Computed values

CaAl<sub>4</sub> (space group I4/mmm) was studied in r²SCAN, where its principal EFG component V<sub>zz</sub> at the Ca site equals 0.80 ×10²¹ V/m², its Ca-site field-gradient asymmetry parameter equals 0.00, its magnitude of e²qQ/h at the Ca site equals 0.790 MHz and its highest Ca NQR frequency equals 0.169 MHz.

RbNaIrBr<sub>6</sub> (space group P312) was studied in r2SCAN+rVV10 shifted to the HSE06 gap, where its refractive index at 589 nm (E ⊥ c) equals 1.94 and its n (E ∥ c, λ = 589 nm) equals 1.56.

U(C<sub>2</sub>O<sub>4</sub>)<sub>2</sub>·2H<sub>2</sub>O (space group C2/c) was studied in r2SCAN+rVV10, where its elastic constant C<sub>46</sub> equals 4.0 GPa.

TaCrGaC (space group P63mc) was studied in r²SCAN, where its elastic constant C<sub>11</sub> equals 315 GPa, its elastic constant C<sub>12</sub> equals 96.0 GPa, its elastic constant C<sub>13</sub> equals 110 GPa, its elastic constant C<sub>33</sub> equals 270 GPa and its elastic constant C<sub>44</sub> equals 117 GPa.

Within r2SCAN+rVV10 shifted to the HSE06 gap, KHgI (space group P4/nmm) is found to have a refractive index at 589 nm (E ⊥ c) of 2.67 and a n (E ∥ c, λ = 589 nm) of 2.32.

Within r²SCAN, CuPSe2 (space group Pnma) is found to have an intraband plasma frequency of 1.45 eV, an rms electron group velocity at E<sub>F</sub> of 2.26 ×10⁵ m/s, a ρ<sub>0λ</sub> product of 59.1 ×10⁻¹⁶ Ω m², a smallest principal plasma frequency of 1.10 eV, a maximum plasma frequency of 1.81 eV and a resistivity scaling figure of merit ρλ for the best axis of 45.1 ×10⁻¹⁶ Ω m².

Within r²SCAN, Li<sub>2</sub>PtTeO<sub>6</sub> (space group Pnn2) is found to have an average Bader volume per Li atom of 3.0 Å^3, an average Bader volume per Pt atom of 12.6 Å^3, an average Bader volume per Te atom of 8.9 Å^3 and an average Bader volume per O atom of 12.8 Å^3.

Ni<sub>3</sub>Cu (space group Cmmm) was studied in r²SCAN, where its D(E<sub>F</sub>) equals 0.98 per eV per atom.

Within r2SCAN+rVV10, RbNaAgCl<sub>3</sub> (space group P2<sub>1</sub>/m) is found to have an average Bader volume per Rb atom of 27.4 Å^3, an average Bader volume per Na atom of 9.2 Å^3, an average Bader volume per Ag atom of 20.7 Å^3 and an average Bader volume per Cl atom of 32.9 Å^3.

Within r²SCAN, HfTiTaNb (space group P4mm) is found to have a number of electrons in occupied 4d states per Nb atom of 4.5 and a centroid of the occupied Nb 4d PDOS (E<sub>F</sub> = 0) of -1.70 eV.

Within r²SCAN, FePd5Cu6 (space group Immm) is found to have a formation enthalpy of -0.1 eV/atom.

Mg<sub>6</sub>AlO<sub>8</sub> (space group Fm-3m) was studied in HSE, where its theoretical single-spin-channel band gap equals 7.21 eV.

Within HSE, Ca<sub>4</sub>RhO<sub>6</sub> (space group R-3c) is found to have a theoretical band gap of 1.5 eV.

YRuPdGe<sub>2</sub> (space group I-4m2) was studied in r²SCAN, where its real part of the dielectric function at 633 nm equals -6.3 and its imaginary permittivity ε″ at 633 nm equals 15.

LaAg<sub>2</sub>PuO<sub>2</sub>Se<sub>2</sub> (space group P4mm) was studied in r2SCAN shifted to the HSE06 gap, where its refractive index at 589 nm (E ⊥ c) equals 2.82 and its n (E ∥ c, λ = 589 nm) equals 2.83.

Within r2SCAN+U+rVV10, In3VCl6 (space group P21/c) is found to have a net spin moment of 0.2 μB per atom.

Within r²SCAN, Rb<sub>2</sub>Lu<sub>2</sub>(Te<sub>4</sub>O<sub>10</sub>)(TeO<sub>3</sub>)<sub>2</sub> (space group P-1) is found to have a formation enthalpy of -1.8 eV/atom.

Within r²SCAN, ScZr<sub>4</sub>In<sub>5</sub> (space group P4/mmm) is found to have a Sc local moment of 0.43 Bohr magnetons.

Within r²SCAN, BaTaS3 (space group P63/mmc) is found to have a reflectance at 450 nm of 31 %, a reflectance at 550 nm of 29 %, a reflectance at 633 nm of 23 % and a reflectance at 650 nm of 22 %.

MgZn<sub>2</sub>O<sub>3</sub> (space group Cc) was studied in HSE, where its theoretical band gap equals 3.3 eV. Experimentally, MgZn2O3 (alloy, P63mc) has a band gap of 3.99 eV (film, optical transmission).

Li<sub>2</sub>MnOF<sub>3</sub> (space group P4<sub>1</sub>) was studied in r2SCAN+U, where its theoretical band gap equals 2.1 eV.

Within r²SCAN, HfVSb (space group I4/mmm) is found to have an interband imaginary permittivity ε″ at 0.5 eV of 42, an interband imaginary permittivity ε″ at 0.75 eV of 41, an interband imaginary permittivity ε″ at 1 eV of 30, an interband imaginary permittivity ε″ at 1.25 eV of 26, an interband imaginary permittivity ε″ at 1.5 eV of 21 and an interband imaginary permittivity ε″ at 2 eV of 19.

Within r2SCAN+U, Li<sub>2</sub>MnBr<sub>4</sub> (space group Cmmm) is found to have a B/G of 1.65, a longitudinal sound velocity of 3.25 km s⁻¹, a shear sound velocity of 1.88 km s⁻¹, a Debye velocity of 2.09 km s⁻¹, a Debye characteristic temperature of 215 K and a minimum lattice thermal conductivity κ<sub>min</sub> of 0.47 W/(m K).

Within r²SCAN, Rb<sub>6</sub>Pd<sub>2</sub>O<sub>5</sub> (space group Cm) is found to have a hole effective mass at 5° from [101] of 5.9 m_e.

Zr5Sn2C3 (space group R-3m) was studied in r²SCAN (remark: metallic, and in good metals electrons carry most of the heat), where its B/G equals 1.48, its longitudinal sound velocity equals 6.33 km s⁻¹, its shear sound velocity equals 3.78 km s⁻¹, its Debye velocity equals 4.18 km s⁻¹, its Debye characteristic temperature equals 483 K and its minimum lattice thermal conductivity κ<sub>min</sub> equals 1.2 W/(m K).

Pb<sub>2</sub>AlSnS<sub>5</sub> (space group Cmc2<sub>1</sub>) was studied in r²SCAN, where its Pb 6s partial density of states at the Fermi level per eV per Pb atom equals 0.019, its Pb 6p partial density of states at the Fermi level per eV per Pb atom equals 0.11, its Al 3p partial density of states at the Fermi level per eV per Al atom equals 0.031, its Sn 5s partial density of states at the Fermi level per eV per Sn atom equals 0.75, its Sn 5p partial density of states at the Fermi level per eV per Sn atom equals 0.054 and its S 3p partial density of states at the Fermi level per eV per S atom equals 0.24.

Within r2SCAN shifted to the HSE06 gap, MgTiTeO<sub>6</sub> (space group P-31c) is found to have a refractive index at 589 nm (E ⊥ c) of 2.11 and a n (E ∥ c, λ = 589 nm) of 1.93.

Within r2SCAN+rVV10, Cs<sub>3</sub>Hg<sub>2</sub>CdBr<sub>9</sub> (space group P-3m1) is found to have an average Bader volume per Cs atom of 39.6 Å^3, an average Bader volume per Hg atom of 20.4 Å^3, an average Bader volume per Cd atom of 16.6 Å^3 and an average Bader volume per Br atom of 36.9 Å^3.

Within r²SCAN, Sr<sub>6</sub>MgTe<sub>8</sub>O<sub>22</sub> (space group P1) is found to have a number of electrons in occupied 5s states per Te atom of 1.3, a centre of gravity of the occupied Te 5s states with respect to the top of the valence band of -9.30 eV, a number of electrons in occupied 5p states per Te atom of 2.1, a centre of gravity of the occupied Te 5p states with respect to the top of the valence band of -4.85 eV, a number of electrons in occupied 2p states per O atom of 5.1 and a centre of gravity of the occupied O 2p states with respect to the top of the valence band of -3.41 eV.

Within r²SCAN, Ca12Rh5 (space group I4/m) is found to have an interband imaginary permittivity ε″ at 3 eV of 7.7 and an interband imaginary permittivity ε″ at 5 eV of 3.3.

Cs<sub>2</sub>MgGeS<sub>4</sub> (space group Fddd) was studied in r2SCAN+rVV10 shifted to the HSE06 gap, where its refractive index n (λ → ∞) equals 1.93, its electronic dielectric constant equals 3.73, its refractive index at 589 nm equals 1.99, its birefringence Δn at long wavelengths equals 0.060, its refractive-index anisotropy at 589 nm equals 0.065 and its Abbe number (ν<sub>d</sub>) equals 24.

Within r²SCAN, LaGaGe<sub>2</sub> (space group P-3m1) is found to have a La 5d partial density of states at the Fermi level per eV per La atom of 0.48, a La 4f partial density of states at the Fermi level per eV per La atom of 0.17, a Ga 4s partial density of states at the Fermi level per eV per Ga atom of 0.28, a Ga 4p partial density of states at the Fermi level per eV per Ga atom of 0.30, a Ge 4s partial density of states at the Fermi level per eV per Ge atom of 0.091 and a Ge 4p partial density of states at the Fermi level per eV per Ge atom of 0.30.